compound	symmetry	system	theory	remark	result	experiment
Al$_{3}$B$_{5}$N$_{8}$	#38	2 GPa	rev-vdW-DF2	-	effective mass of electrons 0.54 mₑ	-
Mg$_{2}$Hg$_{3}$Zn$_{3}$S$_{8}$	#156	lattice parameters set to Cd$_{2}$Hg$_{3}$Zn$_{3}$S$_{8}$ values	GGA-PBE	-	average nearest-neighbor distance 2.465 Å; mean distance between the magnesium site and the 4 closest atoms 2.488 Å	-
CsRbMg2Cl6	P-6m2	-	GGA-PBE	-	theoretical lowest direct bandgap 4.995 eV	-
Sn5S3Se7	Cm	-	PET-OMat-S+D3(BJ) (machine-learned potential)	-	Voigt–Reuss–Hill shear modulus 18.63 GPa; VRH-averaged elastic modulus E 47.50 GPa; Poisson's ratio from the Hill-averaged bulk and shear moduli 0.275	-
KLuS$_{2}$	#166	-	revPBE+D3(BJ)	-	direction-averaged hole mass m$_{h}$ (harmonic mean) 0.509 mₑ	-
Ag$_{2}$TaNbO$_{6}$	#83	-	GGA-PBE	-	theoretical lowest direct bandgap 1.364 eV	-
Cd$_{7}$HgSe$_{6}$Te$_{2}$	#38	-	PET-OMAD-S (machine-learned potential)	-	lowest zone-centre optic mode frequency (negative when imaginary) 23.07 cm⁻¹	-
Y$_{2}$VPO$_{8}$	#119	(001) in-plane biaxial strain of -3%, no out-of-plane cell relaxation	r2SCAN meta-GGA	-	average nearest-neighbor distance 1.714 Å; shortest P–neighbor distance in the first coordination shell 1.534 Å; maximum first-shell P–neighbour separation r$_{max}$ 1.534 Å	-
PbSnSTe	#25	-	PET-OMAD-S (machine-learned potential)	-	volume per atom 29.2 Å3/atom	-
Cr$_{2}$F$_{3}$Cl$_{3}$	-	2D slab, uniaxially strained in-plane by +2.4%, normal to a shortest lattice vector, remaining dimensions unchanged	GGA-PBEsol	doubtful	electron affinity (EA) 4.86 eV	-
BiInSb$_{2}$Te$_{6}$	#160	-	rev-vdW-DF2	-	mean density of states in a window of roughly ±0.2 eV centred on E$_{F}$ 0.072 states/eV per atom	-
CoNiGeSi	#4	+3% strain along the [010] axis, no transverse cell relaxation	PET-MAD-S 1.6 (machine-learned potential)	-	E$_{strain}$ 6.959 meV/atom; axial stress under uniaxial loading (tensile positive) 6.060 GPa	-
cubic RbMnF$_{3}$	-	biaxially strained by +1.6% in the (001) plane	r2SCAN meta-GGA	-	volume per atom 15.4 Å3/atom	-
GeTiO$_{4}$	#186	-	r2SCAN meta-GGA	doubtful	direction-averaged hole mass m$_{h}$ (harmonic mean) 2.593 mₑ	-
HgZnSSe	#156	-	Stillinger-Weber (force field)	-	volume per atom 23.9 Å3/atom	-
Ag$_{3}$Cu$_{3}$Sn$_{2}$	#6	-	GGA-PBE	-	mean density of states in a window of roughly ±0.2 eV centred on E$_{F}$ 0.254 states/eV per atom	-
VSSe	-	2D slab	GGA-PBE	without LO-TO splitting	highest-frequency Γ mode without LO–TO splitting 405 cm⁻¹	-
LuYOsCu	#216	lattice parameters set to LuYOsAg values	GGA-PBEsol	-	average nearest-neighbor distance 2.956 Å; mean distance between the copper site and the 8 closest atoms 2.956 Å	-
GeSe	-	2D slab, uniaxially strained in-plane by -0.8%, normal to a shortest lattice vector	HSE06@PBE	doubtful	ionization potential 6.52 eV	-
WMo$_{3}$Te$_{8}$	#25	-	DFT-LDA	without LO-TO splitting	highest-frequency Γ mode without LO–TO splitting 290 cm⁻¹	-
NaNiVF$_{6}$	#102	-	r2SCAN meta-GGA	-	theoretical band gap on the k-point mesh, which may exceed the true gap (0 if below 0.1 eV) 1.12 eV	-
Si-III	-	-	GGA-PBE	-	total energy with respect to the diamond structure 157.6 meV/atom	-
SnCuO$_{2}$	-	2D slab	GGA-PBE	-	electron work function 4.96 eV	-
WP	#187	-	r2SCAN+SOC	-	theoretical band gap 0.00 eV	WP (B31, Pnma): band gap = 0 eV (a metal, no gap)
Al$_{4}$P$_{3}$As	#121	biaxially strained by +0.5% in the (001) plane	rSCAN	-	theoretical band gap 1.74 eV	-
ordered In0.5Ga0.5AlO3	#146	ε_[11-20] = +3%, uniaxial	GGA-PBE	-	effective mass of electrons 0.29 mₑ	-
CdZnO$_{2}$	#26	-	GGA-PBE	-	a-axis lattice constant 3.440 Å; unit-cell edge length b 6.072 Å; cell length c 5.580 Å; mass density 5.979 g/cc; average nearest-neighbor distance 2.057 Å; closest interatomic contact involving cadmium 2.214 Å	-
WS3	Pm-3m	-	rev-vdW-DF2	without LO-TO splitting	highest-frequency Γ mode without LO–TO splitting 376 cm⁻¹	-
Al$_{4}$SeS$_{3}$	#164	ordered P$\bar{3}$m1 structure with 17% unlike-atom pairs	PBE+D3(BJ)	-	mass density 2.646 g/cc; average nearest-neighbor distance 2.346 Å; a-axis lattice constant 3.592 Å; cell length c 31.80 Å	-
FeB	#62	-2.4% strain applied along the [010] axis	MACE-MPA-0 (machine-learned potential)	-	volume per atom 7.8 Å3/atom	unstrained FeB (Pnma): volume = 8.23 Å³/atom (300 K, diffraction)
NaMgNdHg	#216	-2% strain applied along the [001] axis	SevenNet-l3i5 (machine-learned potential)	not the ground state	E$_{strain}$ 0.062 meV/atom; axial stress under uniaxial loading (tensile positive) -0.049 GPa	-
BaSc$_{2}$HfO$_{6}$	#155	-	GGA-PBE	-	volume per atom 13.6 Å3/atom	-